Q: What does r²SCAN give for tetragonal MnGaSi (#139) ((001) biaxial strain, ε = +2%) (remark: without LO-TO splitting)?
A: The highest phonon wavenumber at q = 0 (without LO–TO splitting) is 472 cm-1.

Task: estimate the PBEsol result for K2Na2MgZn3P4 (Fmm2) (+2% uniaxial strain along [100]) (remark: without LO-TO splitting).
Answer: highest phonon wavenumber at q = 0 (without LO–TO splitting) 336 cm-1

Task: estimate the PBEsol result for trigonal TiSi2C3 (#156) (remark: without LO-TO splitting).
Answer: highest phonon wavenumber at q = 0 (without LO–TO splitting) 872 cm-1

Q: What does GFN1-xTB (tight binding) give for Be3ZnSe4 (P-43m) (remark: without LO-TO splitting)?
A: The highest phonon wavenumber at q = 0 (without LO–TO splitting) is 552 cm-1.

Q: What does PBEsol give for SrZn2P2 (P-3m1) (remark: without LO-TO splitting)?
A: The highest phonon wavenumber at q = 0 (without LO–TO splitting) is 298 cm-1.
When SrZn2P2 (P-3m1) is measured, the highest zone-centre phonon is 313 cm⁻¹ (film, Raman).

Q: What does HSE06 give for orthorhombic Ga3AlN2P2 (#35) (remark: without LO-TO splitting)?
A: The highest phonon wavenumber at q = 0 (without LO–TO splitting) is 558 cm-1.

Task: estimate the HSE06 result for hexagonal AlAgZn (#187) (remark: without LO-TO splitting).
Answer: highest phonon wavenumber at q = 0 (without LO–TO splitting) 164 cm-1

Task: estimate the r²SCAN result for cubic ordered Cd0.75Zn0.25O (#215) ((110) biaxial strain, ε = -1%) (remark: without LO-TO splitting).
Answer: highest phonon wavenumber at q = 0 (without LO–TO splitting) 512 cm-1

Q: What does LDA give for cubic CaAl2La (#225) (remark: without LO-TO splitting)?
A: The highest phonon wavenumber at q = 0 (without LO–TO splitting) is 228 cm-1.

Q: What does GFN1-xTB (tight binding) give for hexagonal TiO (#189) ((0001) biaxial strain, ε = +4.5%) (remark: without LO-TO splitting)?
A: The highest phonon wavenumber at q = 0 (without LO–TO splitting) is 402 cm-1.

Q: What does r²SCAN give for trigonal Pd9InSb2 (#164) (remark: without LO-TO splitting)?
A: The highest phonon wavenumber at q = 0 (without LO–TO splitting) is 196 cm-1.

Q: What does PET-MAD-S 1.6 (machine-learned potential) give for chalcopyrite CuGaS2 ((001) biaxial strain, ε = -1.5%) (remark: without LO-TO splitting)?
A: The highest phonon wavenumber at q = 0 (without LO–TO splitting) is 353 cm-1.
Experimentally, unstrained CuGaS2 (chalcopyrite, I-42d) has a highest zone-centre phonon of 372 cm⁻¹ (Raman spectroscopy).

Task: estimate the PBEsol result for RbKCu2Se2 (P-3m1) (remark: without LO-TO splitting).
Answer: highest phonon wavenumber at q = 0 (without LO–TO splitting) 195 cm-1

Q: What does N12 give for PtIn2 (Fm-3m) (+4.5% shear strain between [110] and [001]) (remark: without LO-TO splitting)?
A: The highest phonon wavenumber at q = 0 (without LO–TO splitting) is 141 cm-1.

Task: estimate the r²SCAN result for monoclinic Pb3SnTe4 (#12) (remark: without LO-TO splitting).
Answer: highest phonon wavenumber at q = 0 (without LO–TO splitting) 107 cm-1
Measurements on Sn0.25Pb0.75Te (alloy, Fm-3m) find a highest zone-centre phonon of 35.7 cm⁻¹ (film, 300 K, infrared reflectivity).

Task: estimate the SevenNet-0+D3(BJ) (machine-learned potential) result for rhombohedral MgCd2Zn2O5 (#160) ((10-10) biaxial strain, ε = -1%) (remark: without LO-TO splitting).
Answer: highest phonon wavenumber at q = 0 (without LO–TO splitting) 581 cm-1

Task: estimate the PBEsol result for monoclinic BaSbAuTe3 (#11) (remark: without LO-TO splitting).
Answer: highest phonon wavenumber at q = 0 (without LO–TO splitting) 148 cm-1

Task: estimate the LDA result for rhombohedral Cd3HgS2Se2 (#160) (remark: without LO-TO splitting).
Answer: highest phonon wavenumber at q = 0 (without LO–TO splitting) 287 cm-1

Task: estimate the PET-OMat-S (machine-learned potential) result for tetragonal Pb4CdS5 (#87) (remark: without LO-TO splitting).
Answer: highest phonon wavenumber at q = 0 (without LO–TO splitting) 216 cm-1

Q: What does r²SCAN give for RuIn3 (P42/mnm) (-1.2% biaxial strain in the (110) plane) (remark: without LO-TO splitting)?
A: The highest phonon wavenumber at q = 0 (without LO–TO splitting) is 259 cm-1.

Q: What does PBEsol give for orthorhombic ordered Rb0.5Cs0.5O3 (#65) (remark: without LO-TO splitting)?
A: The highest phonon wavenumber at q = 0 (without LO–TO splitting) is 1340 cm-1.

Q: What does PBEsol give for triclinic ZnTlAlSe3Te (#1) (-1.5% equibiaxial strain in (001), other strain components zero) (remark: without LO-TO splitting)?
A: The highest phonon wavenumber at q = 0 (without LO–TO splitting) is 356 cm-1.

Q: What does rVV10 give for orthorhombic VNO2F6 (#65) (4 GPa) (remark: doubtful: it relaxed to a cell whose proportions differ from the given one's by over 8%; without LO-TO splitting)?
A: The highest phonon wavenumber at q = 0 (without LO–TO splitting) is 2329 cm-1.

Task: estimate the HSE06 result for tetragonal TiPd2 (#139) (uniaxially strained by +3% along [100]) (remark: without LO-TO splitting).
Answer: highest phonon wavenumber at q = 0 (without LO–TO splitting) 215 cm-1